Calculated properties

* InLiSe (No. 123): WC formation energy per atom -0.5 eV per atom
* Ca₂MoO₈W (No. 5): HSE06@PBE computed lowest direct band-gap energy E_dir 5.114 eV
* LiFePO4 (I-4), spins alternating (001) planes: DFT-PBEsol maximum spin magnetic moment on a single atom 3.456 Bohr magnetons, energy relative to the ferromagnetically initialized state -11.33 meV per Fe atom; vs observed: LiFePO4 (Pnma): ordered moment = 4.09 μB (for Fe)
* PbCd4Se5 (Imm2), +0.75% biaxial strain in the (010) plane: DFT-PBE computed electronic band gap 1.1 eV
* Ga₂NP (No. 156): PET-OMAD-S (machine-learned potential) frequency of the lowest Γ-point optical mode (negative values denote imaginary frequencies) 90.27 cm^-1
* Na₂O₃Si (No. 36), biaxially strained by -2.4% in the (010) plane: PBEsol+D3 m_e* 0.46 m₀
* L12 TiZn3 (Pm-3m): DFT-PBE elastic tensor component C44 74.45 GPa, Poisson's ratio (Voigt–Reuss–Hill average) 0.310, polycrystalline longitudinal sound velocity 4.836 km/s, transverse acoustic velocity v_T in polycrystalline form 2.535 km/s, θ_D^el 341.7 K
* Mn₃O₈V (No. 47), biaxially strained by +1.5% in the (010) plane: DFT (LDA) total magnetic moment per atom 0.3 μ_B/atom
* Ti9MnO20 (C2/m): PBE+U unit-cell parameter a 13.56 Å, b-axis length 6.546 Å, length of lattice vector c 7.203 Å, conventional-cell β 94.60 °
* Cd₂SSe₃Sn₂ (No. 160), biaxially strained by +2% in the (101̄0) plane: PET-MAD-S 1.6 (machine-learned potential) volume 25 Å3/atom
* B₅P₆Sc (No. 189): GFN1-xTB (tight binding) (remark: without LO-TO splitting) maximum zone-center phonon frequency (no LO-TO splitting) 878 cm^-1
* Ti3Nb2N5 (R-3m): MACE-MPA-0 (machine-learned potential) (remark: without LO-TO splitting) maximum zone-center phonon frequency (no LO-TO splitting) 556 cm^-1
* WTe2, sheet: DFT-PBE E_vac − E_CBM 3.6 eV
* GeSi₇ (No. 6): DFT-PBEsol (remark: without LO-TO splitting) maximum zone-center phonon frequency (no LO-TO splitting) 498 cm^-1
* CuO₂Zn (No. 99), same cell size and shape as ZnSnO₂: DFT (LDA) Fermi velocity averaged over the Fermi surface 4.960 10⁵ m/s
* CoSiTi (No. 189), biaxially strained by +1% in the (0001) plane: revPBE computed electronic band gap 0.0 eV
* wurtzite BN: PBEsol+D3(BJ) static relative permittivity 7; vs observed: BN (phase not stated): static permittivity = 4.1 (298 K)
* GaIn₃O₆ (No. 148), ordered R3̄ structure with 12% unlike-atom pairs: DFT-r2SCAN (remark: doubtful: it includes the strain energy of another functional's geometry) formation energy per atom -1.9 eV per atom
* B20 AuBe: DFT-r2SCAN formation energy per atom -0.1 eV per atom
* CdS₄Zn₃ (No. 38): PBE+D4 volume 22 Å3/atom
* Ni₃Te₈V, 2D sheet, +1.5% in-plane biaxial strain: DFT-PBEsol total magnetic moment per atom 0.1 μ_B/atom
* AlBiO₆Sc₂ (No. 146): DFT-PBEsol formation energy per atom -2.8 eV per atom
* Ge₃N₈Si₃ (No. 6): DFT-PBEsol (remark: doubtful: it includes the strain energy of another functional's geometry) formation energy per atom -0.7 eV per atom
* GeS₄Sn (No. 82): PBE0@PBE computed electronic band gap 3.7 eV